Simulation summary

Within DD-r2SCANH, C5H10N2O5 (C2/c) is found to have a computed Eg^dir of 9.042 eV.
Rb2TiWN4 (rubidium titanium tungsten nitride) (I-4, No. 82) (+2% biaxial strain parallel to (001)) was studied in hybrid DFT (HSE06), where its computed Eg^dir equals 2.735 eV, its directionally averaged hole effective mass (harmonic mean) equals 0.673 m0, its strain energy Es equals 4.091 meV atom⁻¹ and its average in-plane stress (σxx + σyy)/2 (tensile > 0) equals 1.723 GPa.
NaAg2AlCl6 (sodium silver aluminum chloride) (R3, No. 146) was studied in hybrid DFT (HSE06), where its computed Eg^dir equals 4.423 eV.
Within hybrid DFT (HSE06), Hg3ZnTe4 (mercury zinc telluride) (R3m, No. 160) is found to have a computed Eg^dir of 0.275 eV.
Within DD-r2SCANH, Li7TaO6 (R3) (-0.5% biaxial strain in the (10-10) plane) is found to have a computed Eg^dir of 7.831 eV.
Within hybrid DFT (HSE06), wurtzite indium(III) arsenide (under +2.25% shear between [0001] and [1-100]) is found to have a computed Eg^dir of 0.441 eV, a strain energy Es of 1.222 meV atom⁻¹ and a τ of 0.612 GPa. Measurements on InAs (wurtzite, P63mc) find a band gap of 0.44 eV (nanostructure, 300 K, polarized photocurrent spectroscopy).
B5Al3PSb7 (Pmm2) was studied in HLE17, where its computed Eg^dir equals 0.195 eV.
Within MN12-SX, C12H24N2Te2 (P-1, No. 2) is found to have a computed Eg^dir of 1.736 eV.
chalcopyrite cadmium silicon arsenide (I-42d, No. 122) was studied in WC, where its computed Eg^dir equals 0.520 eV. Experiment gives it a band gap of 1.6 eV.
Within LAK, Ba3Mg2Cu2As4 (barium magnesium copper arsenide) (P-3m1, No. 164) is found to have a computed Eg^dir of 1.118 eV.
Within hybrid DFT (HSE06), SnBiSbTe4 (P2_1/m, No. 11) is found to have a computed Eg^dir of 0.671 eV.
Within HSE06+D3(BJ), Nb3TeI7 (P3m1, No. 156) (uniaxial [11-20] strain of -0.8%) is found to have a computed Eg^dir of 1.181 eV.